Task: estimate the r²SCAN result for GaCoPdTi (F-43m, No. 216).
Answer: ρ 8.476 g/cm^3, average nearest-neighbour interatomic distance 2.621 Å, lattice parameter a 6.053 Å and average distance from the Co site to its 8 nearest neighbors 2.621 Å

Q: What does MS2 give for tetradymite-type Sb2SeTe2 (R-3m, No. 166) (3 GPa)?
A: The calculated energy gap is 0.0 eV.
In experiments on Sb2SeTe2 (R-3m) at ambient pressure, the band gap is 0.34 eV (296 K, optical transmission).

Task: estimate the HSE12 result for CV2 (P-3m1, No. 164) (+3% uniaxial deformation along [0001], cell otherwise fixed).
Answer: calculated energy gap 0.0 eV
Measurements on unstrained VC0.5 (alloy, orthorhombic, Pbcn) find a band gap of 0 eV (a metal, no gap).

Task: estimate the r²SCAN result for Ti2HfScC4 (P2/m, No. 10).
Answer: bulk resistivity at room temperature 9 μΩ cm

Task: estimate the PET-OMAD-S+D3(BJ) (machine-learned potential) result for GaInSc2N4 (C2/m, No. 12).
Answer: formation energy -1.1 eV per atom

Q: What does HSEsol give for PbP2O6 (C2/m, No. 12)?
A: The calculated min. direct gap is 5.859 eV and the harmonic average of the effective mass of holes over crystal directions is 1.837 m_0.

Task: estimate the r2SCAN+D3(BJ) result for K2RbCsOI2 (I4mm, No. 107).
Answer: ε(0) 6

Q: What does PET-OMat-S (machine-learned potential) give for Rh4Ti2SiGe (Cmmm, No. 65) (under biaxial strain of -0.75% in the (001) plane)?
A: The lowest zone-center optical phonon frequency (negative if imaginary) is -38.39 1/cm.